DFT results

monoclinic In₅AlP₆ (space group Pm)
functional: DFT-PBE
unit-cell edge length a: 7.199 Å
lattice parameter b: 4.158 Å
c-axis lattice parameter: 10.18 Å

orthorhombic ordered W₀.₂₅Mo₀.₇₅Te₂ (space group Imm2)
functional: r2SCAN+rVV10
calculated widest DOS gap near the Fermi level E_F: 0.892 eV
calculated E_gap (HOMO-LUMO): 0.892 eV

orthorhombic ordered Ba₀.₅Sr₀.₅Hf₀.₅Ti₀.₅O₃ (space group Pmmm)
functional: AM05
CBM effective mass: 0.63 mₑ

tetragonal Mg₂AsH (space group P4/mmm), C atom occupying an As lattice site (C_As), site fraction 1/8
functional: DFT-PBEsol
substitution energy: 3.57 eV

monoclinic cobalt diantimonide (space group P2₁/c), (001) face, 8.6 Å slab
functional: DFT (r2SCAN)
DOS near E_F (about ±0.2 eV): 0.538 states/eV per atom

cubic Ca₂OsH₆ (space group Fm-3m)
functional: DFT-PBEsol
ε(0): 11.3

monoclinic ScInGa₂O₆ (space group Cm)
functional: DFT-PBEsol
remark: doubtful
harmonic average of the effective mass of holes over crystal directions: 1.200 mₑ

tetragonal InAl₂Sb₃ (space group I-4m2), neutral In-on-Al antisite (In_Al), 30-atom host supercell, chemical potentials taken from the elemental phases
functional: DFT (LDA)
remark: doubtful: it includes the strain energy of another functional's geometry
ΔE_f: 0.05 eV

zinc-blende cadmium monoxide, (110) face, 3.5 Å slab
functional: DFT (LDA)
mean nearest-neighbor separation: 2.065 Å
extent of the slab's atomic coordinates along the surface normal: 1.887 Å
shortest interatomic distance: 2.065 Å

rhombohedral ordered In₀.₆Al₀.₄P (space group R3m)
functional: DFT-PBEsol
polycrystalline shear wave velocity: 3.049 km s⁻¹
Debye temperature (elastic): 354.2 K

CoNiAl2 (space group Pmma), (100) surface, 8.1 Å film
functional: DFT-PBE
remark: doubtful: it includes the strain energy of another functional's geometry
E_surf: 1.68 J/m^2

Pt2Mo-type VNi₂, (001) face, 11.1 Å slab
functional: DFT (r2SCAN)
remark: doubtful: it includes the strain energy of another functional's geometry
E_surf: 3.00 J/m^2

orthorhombic AlCu (space group Pmmn), (001) face, 15.5 Å slab
functional: PBE+D4
WF: 4.25 eV

α-Bi2O3 (space group P21/c), (010) surface, 12.1 Å film
functional: DFT-PBEsol
mean nearest-neighbor separation: 2.143 Å
extent of the slab's atomic coordinates along the surface normal: 11.33 Å
shortest interatomic distance: 2.104 Å

orthorhombic GeS (space group Pnma), sheet, 2 layers
functional: DFT (LDA)
calculated smallest direct gap: 1.265 eV
lab value: bulk GeS (Pnma): smallest direct gap 1.6 eV (single crystal, room-temperature absorption)

monoclinic zirconium chloride (space group P2/c)
functional: DFT (LDA)
average volume per atom: 25.0 Å³/atom
lab value: volume 27.82 Å³/atom (diffraction)

cubic BaPtP (space group P2₁3), Sr atom occupying a Ba lattice site (Sr_Ba), site fraction 1/8
functional: DFT (r2SCAN)
substitution energy: 0.08 eV

In3GaSe2S2 (space group P3m1), P substituting for S (site 2 of 2), 1 in 8
functional: PBE+D3(BJ)
unit-cell edge length a: 3.916 Å
c-axis lattice parameter: 15.85 Å
mean distance between the dopant and its 3 nearest neighbours: 2.510 Å
ΔV_atom/V_atom: -0.840 %

monoclinic Mo₆C₅ (space group C2/m), (110) face, 4.4 Å slab
functional: DFT (r2SCAN)
mean nearest-neighbor separation: 2.018 Å
extent of the slab's atomic coordinates along the surface normal: 3.142 Å
shortest interatomic distance: 1.969 Å

hexagonal lutetium monosulfide (space group P6₃/mmc), (10-10) face, 12.5 Å slab
functional: BLYP
WF: 3.34 eV

trigonal copper thiogallate (space group P3m1), (11-20) face, 3.7 Å slab
functional: PET-OMat-S (machine-learned potential)
E_surf: 0.20 J/m^2

monoclinic ordered Ga₀.₅Al₀.₅N (space group Cm), (010) face, 6.3 Å slab
functional: HSE06@PBE
calculated smallest direct gap: 3.481 eV

trigonal Y₆Fe₃Cu (space group P-3)
functional: DFT-PBE
remark: doubtful: it includes the strain energy of another functional's geometry
mixing energy relative to Y₃Cu₂ and Y₃Fe₂ in the P63/m structure: 45.1 meV/atom

CuPt-ordered In₀.₅Al₀.₅P (space group R3m), (11-20) face, 4.0 Å slab
functional: HSE06@PBE
calculated smallest direct gap: 2.896 eV
lab value: In0.5Al0.5P (zincblende random alloy, F-43m): smallest direct gap 2.6 eV (film, low-temperature optical absorption)

orthorhombic BaMg₂PbSb (space group Pmm2)
functional: PET-OMat-S (machine-learned potential)
ΔH_f: -0.50 eV atom⁻¹

fcc elemental ruthenium, (111) face, 4.4 Å slab
functional: DFT-PBE
WF: 5.02 eV
lab value: Ru (hexagonal close packed, P63/mmc): work function 4.71 eV

cubic Co₃Au (space group Pm-3m)
functional: DFT-PBEsol
net spin moment: 1.30 Bohr magnetons per atom

tetragonal Cu₂As (space group P4/nmm), neutral Cu interstitial (Cuᵢ), 24-atom simulation cell
functional: DFT-PBEsol
greatest distance moved by any host atom: 0.226 Å

zinc-blende AlP (space group F-43m), (110) surface, 13.6 Å film
functional: DFT-PBE
ionisation energy: 5.71 eV

tetragonal SnCuPF (space group P4/mmm)
functional: DFT-PBEsol
DOS near E_F (about ±0.4 eV): 0.151 states/eV per atom
G_Hill: 37.40 GPa
VRH Young's modulus: 96.79 GPa
second-order elastic constant C11: 102.9 GPa
second-order elastic constant C12: 44.29 GPa
second-order elastic constant C13: 40.19 GPa

monoclinic ordered ZnSe₀.₅Te₀.₅ (space group P2), I atom occupying a Te lattice site (I_Te) (site 1 of 2), site fraction 1/6
functional: PET-MAD-S 1.6 (machine-learned potential)
substitution energy: 0.19 eV

orthorhombic thallium indium sulfide (space group I222)
functional: optB86b-vdW
remark: doubtful: the gap is so narrow that the bands may be inverted
CBM effective mass: 0.34 mₑ